ZrSrTeO₆ (space group P312); r2SCAN; elastic Debye temperature θD: 404.2 K
LiCa2AgCl6 (space group R3); LAK; E_onset (α = 10 μm⁻¹): 5.844 eV; reflectance R at λ = 589 nm: 7.647 %; optical constant n at 589 nm: 1.764; optical extinction coefficient at a wavelength of 589 nm: 0.000; optical constant n at 193 nm: 2.149; optical extinction coefficient at a wavelength of 193 nm: 0.298
W₂SO₅ (space group P4mm), +3.6% [001]/[110] shear strain; HSE12; calculated lowest direct band-gap energy E_dir: 2.208 eV
SnRhS (space group P2₁/c); PBEsol; V/N: 18.3 Å³ per atom
SnGeSi₇C₃ (space group Cm), biaxially strained by -1.5% in the (001) plane; PBEsol; V/N: 15.2 Å³ per atom
Nb₂W₂CN (space group P3m1); vdW-DF-C09; calculated energy gap: 0.00 eV
Cu₄Pt₅Rh (space group P4/mmm); PET-OMat-S (machine-learned potential); polycrystalline shear modulus in the Voigt-Reuss-Hill approximation: 68.71 GPa; Hill-averaged Young's modulus: 184.3 GPa; stiffness matrix element C11: 319.9 GPa; stiffness matrix element C12: 123.4 GPa; stiffness matrix element C13: 160.3 GPa; stiffness matrix element C33: 227.4 GPa
PdNi6Ag3Sn2 (space group P-3m1), on the lattice of PdNi6Cu3Sn2; r2SCAN; near-Fermi-level density of states (DOS, window half-width ≈ 0.4 eV): 0.618 states/eV per atom
NiCu6Zn (space group P4/mmm); PBEsol; near-Fermi-level density of states (DOS, window half-width ≈ 0.2 eV): 0.358 states/eV per atom
Mn₆NO (space group R3̄); LDA (remark: not the ground state; doubtful); near-Fermi-level density of states (DOS, window half-width ≈ 0.2 eV): 1.484 states/eV per atom
CoRh₃Ru₄ (space group Pm), biaxially strained by +0.8% in the (001) plane; PBEsol; length of lattice vector a: 4.667 Å; unit cell dimension b: 2.694 Å; unit cell dimension c: 8.412 Å; density ρ: 12.12 g/cm3; average distance from each atom to its closest neighbor: 2.592 Å; distance from cobalt to the closest atom in its first coordination shell: 2.568 Å
Al5Sb3As2 (space group C2); r2SCAN; density ρ: 4.045 g/cm3; average distance from each atom to its closest neighbor: 2.532 Å; length of lattice vector a: 13.34 Å; unit cell dimension b: 5.979 Å; unit cell dimension c: 9.440 Å; β (conventional cell): 134.9 deg
MgSn4S5 (space group I4/m); SOGGA (remark: doubtful: the cell is unstable against strain in DFT); stiffness matrix element C44: 5.67 GPa; Voigt-Reuss-Hill Poisson ratio ν_VRH: 0.339
L12 PdCu3 (space group Pm-3m), +0.75% uniaxial strain along [110]; HSE06 (remark: doubtful: the k-mesh, or the interpolation on it, may be too coarse); near-Fermi-level density of states (DOS, window half-width ≈ 0.2 eV): 0.264 states/eV per atom; Fermi velocity averaged over the Fermi surface: 9.913 10⁵ m/s
CuPtRh₆ (space group C2/m); MACE-MPA-0 (machine-learned potential); polycrystalline shear modulus in the Voigt-Reuss-Hill approximation: 113.9 GPa; Hill-averaged Young's modulus: 296.6 GPa; Voigt-Reuss-Hill Poisson ratio ν_VRH: 0.302; longitudinal sound speed in the polycrystalline material: 5.572 km s⁻¹; polycrystalline shear wave velocity: 2.967 km s⁻¹; elastic Debye temperature θD: 409.0 K
CaRuO4 (space group I41/amd), -2% biaxial strain in the (001) plane; r2SCAN; strain component in the direction normal to (001): 1.278 %
PbGaZn₄Ag₂Ba₂ (space group C2), -2.4% [010] uniaxial strain; SOGGA; V/N: 22.6 Å³ per atom
RbAlP (space group C2/m), -1.6% uniaxial strain along [010]; GLLB-SC; hole effective mass (harmonic mean over directions): 0.597 m_0
Hf₂TeOH₂Br₂ (space group Pm); HSE06+D3; calculated energy gap: 1.95 eV
bismuth oxyselenide (space group I4/mmm); RPA@r²SCAN; E_form: -1.07 eV atom⁻¹ [expt.: formation enthalpy = -438 kJ/mol (give or take 0.035, at 298 K, from decomposition pressures)]
HfTiPd2Ge4 (space group P4mm), on the lattice of HfTiNi2Ge4; HSE06; near-Fermi-level density of states (DOS, window half-width ≈ 0.2 eV): 0.345 states/eV per atom; polycrystalline shear modulus in the Voigt-Reuss-Hill approximation: 83.14 GPa; Hill-averaged Young's modulus: 216.8 GPa; stiffness matrix element C11: 268.6 GPa; stiffness matrix element C12: 156.5 GPa; stiffness matrix element C13: 130.3 GPa
C₄OS₅ (space group Pc), at 8 gigapascals; HSE06+D3; calculated energy gap: 1.88 eV
Au₂Yb (space group P6/mmm); r2SCAN; near-Fermi-level density of states (DOS, window half-width ≈ 0.2 eV): 0.247 states/eV per atom; Fermi velocity averaged over the Fermi surface: 9.870 10⁵ m/s; polycrystalline shear modulus in the Voigt-Reuss-Hill approximation: 14.71 GPa; Hill-averaged Young's modulus: 41.51 GPa; stiffness matrix element C11: 148.4 GPa; stiffness matrix element C12: 137.8 GPa
PtVS₃Se (space group P3m1), FM spin arrangement; r²SCAN+D3(BJ); E_form: -0.72 eV atom⁻¹